First-principles data

| crystal | symmetry | case | expt. | method | remark | result |
|---|---|---|---|---|---|---|
| rock-salt RbBr | Fm-3m | -1.5% biaxial strain in the (110) plane | - | r²SCAN | - | hole effective mass mh* harmonically averaged over directions 1.583 m0 |
| AgCuPd2 | Fm-3m | - | - | WC | doubtful | N(E) within ~0.2 eV of EF 0.538 states/eV per atom |
| GeMg3O4 | Cm | - | - | LDA | - | calculated direct band gap 2.491 eV |
| 4H-Ge | - | - | Ge (Fd-3m): highest zone-centre phonon = 300 cm⁻¹ (at room temperature, by Raman spectroscopy, on intrinsic Ge) | GGA-PBEsol | without LO-TO splitting | maximum zone-center phonon frequency (no LO-TO splitting) 286 cm⁻¹ |
| ReMoO6 | P4/mmm | -1% biaxial strain in the (001) plane | - | PET-MAD-S 1.6 (machine-learned potential) | - | V/N 13.1 A^3/atom |
| CdMgPbS5Sn2 | Amm2 | - | - | GGA-PBEsol | - | N(E) within ~0.4 eV of EF 0.068 states/eV per atom |
| Ge7S3Se4 | R3m | R3m chemical order, 14% hetero-pairs | - | r²SCAN | doubtful: it includes the strain energy of another functional's geometry | E_rel (reference: R3m ordering, 29% unlike pairs) 0.093 meV/atom |
| YScN2 | P4/mmm | -1.5% uniaxial strain along [100] | - | GGA-PBE | - | V/N 13.1 A^3/atom |
| kyawthuite (BiSbO4) | C2/c | -1% biaxial strain in the (001) plane | - | HSE06@PBE | - | calculated direct band gap 4.467 eV |
| CSn5 | Imm2 | at a pressure of 2 GPa | - | GGA-PBE | - | N(E) within ~0.2 eV of EF 0.156 states/eV per atom |
| MnFePtNi5 | Immm | -1% uniaxial strain along [001] | - | GGA-PBEsol | - | V/N 11.4 A^3/atom |
| CV2W3 | P4132 | - | - | GGA-PBE | - | net magnetization 0.00 μB/atom |
| Ca2O6TiZr | Fm-3m | - | - | GGA-PBEsol | - | E_form -3.22 eV per atom |
| RhIr5Al6 | P4/mmm | on the lattice of RhCo5Al6 | - | GGA-PBEsol | - | average nearest-neighbour interatomic distance 2.463 Å; mean distance between the iridium site and the 8 closest atoms 2.474 Å |
| O6Pb2TiZr | Fm-3m | lattice fixed to that of Ba2ZrTiO6 | - | GGA-PBE | - | calculated direct band gap 2.348 eV |
| antifluorite Mg2Sn | Fm-3m | on the lattice of Mg2Pb | unstrained Mg2Sn (Fm-3m): shear modulus = 34.2 GPa (single crystal, isotropic average of measured single-crystal elastic constants), C11 = 82.4 GPa (sound velocities), C12 = 20.8 GPa, C44 = 36.6 GPa | GGA-PBEsol | - | G_Hill 25.89 GPa; Hill Young's modulus EH 62.95 GPa; elastic constant C11 66.98 GPa; elastic constant C12 21.83 GPa; elastic constant C44 28.38 GPa; Hill-averaged Poisson ratio 0.215 |